Simulation summary

the (11-20) GeSi<sub>2</sub>C<sub>2</sub>Sn surface (P3m1, No. 156) (t<sub>film</sub> = 5.3 Å) was studied in DFT-PBEsol, where its electron affinity equals 4.49 eV.
Within DFT-PBEsol, the (110) Li<sub>2</sub>AuSn surface (F-43m, No. 216) (t<sub>film</sub> = 9.1 Å) is found to have a work function of 4.13 eV.
Within DFT-PBEsol, the (100) WPtPd surface (Imm2, No. 44) (t<sub>film</sub> = 5.5 Å) is found to have a mean distance to the nearest neighbour of 2.553 Å, a distance between the film's outermost nuclei of 4.303 Å and a shortest distance between two atoms of 2.491 Å.
Within GFN1-xTB (tight binding), ZrMoS<sub>4</sub> (Pmmn, No. 59) (remark: doubtful: it relaxed to a cell whose proportions differ from the given one's by over 8%) is found to have a density of states within about 0.4 eV of the Fermi level of 0.586 states/eV per atom.
Within DFT-PBEsol, Si substituting for P (next to 1 Al and 3 In) in InAlPAs (R3m) (1 in 8) is found to have a lattice constant a of 4.074 Å, a lattice constant c of 40.40 Å, a mean distance from the doped site to its 4 nearest neighbours of 2.496 Å and a change in volume per atom of 0.442 %.
Ga7FeSe8 (Cm) (far pair) was studied in optB88-vdW (remark: doubtful: it includes the strain energy of another functional's geometry), where its interaction energy of the pair (negative for attraction) equals -0.243 eV.
TaNbAsP (Cm, No. 8) was studied in DFT-PBE, where its bulk modulus equals 182 GPa.
As substituting for Si (next to 2 Mo, 5 Si and 3 W) in W2MoSi6 (C2/m) (1 in 30) was studied in r2SCAN+rVV10, where its density of states within about 0.4 eV of the Fermi level equals 0.113 states/eV per atom.
LiCrSi<sub>2</sub>O<sub>6</sub> (C2/c, No. 15) was studied in DFT-PBE, where its largest spin moment on one atom equals 2.352 μB. In experiments on LiCrSi2O6 (monoclinic pyroxene, low-temperature, P21/c), the ordered moment is 2.06 μB (powder, for Cr, neutron diffraction).
HfSiC<sub>2</sub> (R3m, No. 160) was studied in DFT-PBEsol (remark: doubtful), where its static permittivity equals 17.1.
The Si<sub>C</sub> defect (next to 2 Mo, 1 Nb and 3 Zr) in Zr<sub>2</sub>NbMoC<sub>4</sub> (P-1, No. 2) (1 out of 16) was studied in DFT-r2SCAN (remark: doubtful: it includes the strain energy of another functional's geometry), where its substitution energy equals 2.20 eV.
Within DFT-PBEsol, Sn substituting for Ga (site 1 of 4) in Ga4Al2P5As (Cm) (25% Sn) is found to have a theoretical widest gap near the Fermi level of 0.734 eV and a theoretical gap between filled and empty levels of 0.000 eV.
GeSc2Te2S2 (I-4m2) was studied in DFT (LDA) (remark: doubtful: the cell and its end members may not have kept one structure), where its energy of mixing from GeSc2Te4 and GeSc2S4 in the I-4m2 structure equals 124.3 meV/atom.
the (010) IrCuGe<sub>2</sub> surface (Pnnm, No. 58) (t<sub>film</sub> = 13.1 Å) was studied in PET-MAD-S 1.6 (machine-learned potential), where its surface energy equals 1.25 J/m2.
the (100) Os<sub>4</sub>Cd<sub>3</sub>Si<sub>3</sub> surface (C2/m, No. 12) (t<sub>film</sub> = 21.0 Å) was studied in DFT-PBEsol, where its surface energy equals 1.42 J/m2.
Within DFT-PBEsol, the Bi<sub>Hf</sub> defect in ZrHfO<sub>4</sub> (I-4m2, No. 119) (1 out of 5) is found to have a net spin moment of the cell of 1 μB and a largest spin moment on one atom of 0.174 μB.